Calculated properties

When Ir₃Pt₄ [Imm2] is calculated with r2SCAN, the volume is 15 Å³/atom.

When MgPt4Zn3 [I4/mmm] (+2.4% biaxial strain in the (100) plane) is calculated with r2SCAN, the volume is 15 Å³/atom.

We ran PBEsol+D3(BJ) on pseudocubic CdIn₂Se₄ and found that its volume is 27 Å³/atom.

We ran PET-MAD-S 1.6 (machine-learned potential) on Pd₆AuAg [P4/mmm] and found that its volume is 16 Å³/atom.

We ran SevenNet-l3i5 (machine-learned potential) on Li9BiSb2 [Immm] and found that its volume is 18 Å³/atom.

When MoReS2Te2 [Imm2] is calculated with SevenNet-0 (machine-learned potential), the volume is 23 Å³/atom.

We ran r2SCAN on Ti2TaSn [P42/mmc] (+1% biaxial strain in the (001) plane) and found that its volume is 18 Å³/atom.

When Cd₃HgS₄ [Amm2] is calculated with Stillinger-Weber (force field), the volume is 27 Å³/atom.

We ran PBEsol on TaV3Pd4 [P-1] and found that its volume is 14 Å³/atom.

When HfSnS₃Se [Cm] (-1.6% axial strain in the [010] direction) is calculated with rev-vdW-DF2, the volume is 24 Å³/atom.

We ran HSE06 on Sc5Ge3 [P63/mcm] and found that its volume is 20 Å³/atom.

When Mo3Ru2 [R-3m] is calculated with MACE-MPA-0 (machine-learned potential), the volume is 15 Å³/atom.

When Ir2PtNi [P4/mmm] is calculated with PBEsol, the volume is 13 Å³/atom.

We ran optB88-vdW on PdCo₃GeSi₃ [R3] (pressure: 20 GPa) and found that its volume is 11 Å³/atom.

We ran PET-OMat-S (machine-learned potential) on Sc4FeZnAlGa [R3m] and found that its volume is 18 Å³/atom.

When Sb4Se3 [R-3m] (-3% biaxial strain in the (0001) plane) is calculated with r2SCAN+D3(BJ), the volume is 28 Å³/atom.

When Fe5PtCoNi3 [P4mm] (+1.6% biaxial strain in the (001) plane) is calculated with MACE-MPA-0 (machine-learned potential), the volume is 12 Å³/atom.

We ran r2SCAN on TaNb₄VC₃ [Cm] and found that its volume is 14 Å³/atom.

We ran SevenNet-l3i5 (machine-learned potential) on ScZr₄TiGe₄ [P4/m] and found that its volume is 19 Å³/atom.

When Sr₂Cu₆Sn [C2/m] is calculated with PBEsol, the volume is 18 Å³/atom.

When double perovskite Ba₂ZnWO₆ is calculated with AM05, the volume is 13 Å³/atom. Experiment gives it a volume of 13.37 Å³/atom (diffraction).

We ran LDA on Zn₃Hg₃Se₅Te [P3m1] and found that its volume is 26 Å³/atom.

We ran r2SCAN on mitrofanovite Pt₃Te₄ (pressure: 2 GPa) and found that its volume is 23 Å³/atom. In experiments on Pt3Te4 (R-3m) at ambient pressure, the volume is 23.21 Å³/atom (diffraction).

We ran PBEsol on Ag₂CuPS₄ [Ama2] and found that its volume is 19 Å³/atom.